Simulation summary

hafnium oxide (HfO2) in #61
functional: PBE
calculated minimum direct energy gap: 3.989 eV
measured: HfO2 (monoclinic, P21/c): smallest direct gap = 5.61 eV (powder, 300 K, diffuse reflectance)

Te5Se in C2
functional: PW91
calculated minimum direct energy gap: 0.302 eV

cadmium zinc selenide (CdZn2Se3) in #156, (11-20) face, 4.2 Å thick film
functional: PBE
calculated minimum direct energy gap: 2.159 eV

SnBiSbTe4 in #160
functional: HSE06
remark: doubtful: the step to a band edge, which was taken from another method's bands, may not hold here
calculated minimum direct energy gap: 0.479 eV

magnesium zinc oxide (MgZn3O4) in #38
functional: HSE06@PBE
calculated minimum direct energy gap: 3.005 eV
measured: MgZn3O4 (alloy, P63mc): band gap = 3.83 eV (film, optical absorption)

BaSrCuO3 in Imm2, (010) surface, 8.1 Å film
functional: PBE
calculated minimum direct energy gap: 0.520 eV

In4Te2SeS in #6, ultrathin sheet, 1L
functional: HSE06@PBE
calculated minimum direct energy gap: 1.598 eV

hexagonal Na3Bi in #194, (0001) face, 19.2 Å thick film
functional: HSEsol
calculated minimum direct energy gap: 0.412 eV
measured: Na3Bi (6-layer polytype, P63/mmc): band gap = 0.07 eV (film, 3 layers, 4.5 K, scanning tunnelling spectroscopy)

AlN in F-43m
functional: PBEsol
calculated minimum direct energy gap: 4.027 eV
measured: AlN (F-43m): smallest direct gap = 5.93 eV (film, spectroscopic ellipsometry)

In3AsSb2 in #44, (010) face, 6.9 Å thick film
functional: PBE0+D3(BJ)
calculated minimum direct energy gap: 1.858 eV

CdHgSSe in #160, (11-20) face, 8.5 Å thick film
functional: PBEsol
calculated minimum direct energy gap: 0.973 eV

SiS2 in #205, (001) face, 8.5 Å thick film
functional: HSE06
remark: doubtful: the cells may differ in a second way, such as a distortion that only some of them made, so their differences needn't come from the stated change
calculated minimum direct energy gap: 2.365 eV

Pb3SSeTe in #107
functional: PBEsol
calculated minimum direct energy gap: 0.365 eV

gallium aluminum nitride (GaAlN2) in #31, (100) face, 6.3 Å thick film
functional: PBEsol
calculated minimum direct energy gap: 2.303 eV

Hg2AsI in #160, (11-20) face, 9.0 Å thick film
functional: PBE+D3
calculated minimum direct energy gap: 1.414 eV

Sb4S3Se3 in #6, ultrathin sheet, N = 2 layers
functional: HSE06+D3(BJ)
calculated minimum direct energy gap: 1.656 eV
measured: Sb4S3Se3 (alloy, Pnma): band gap = 1.33 eV (nanostructure, optical absorption)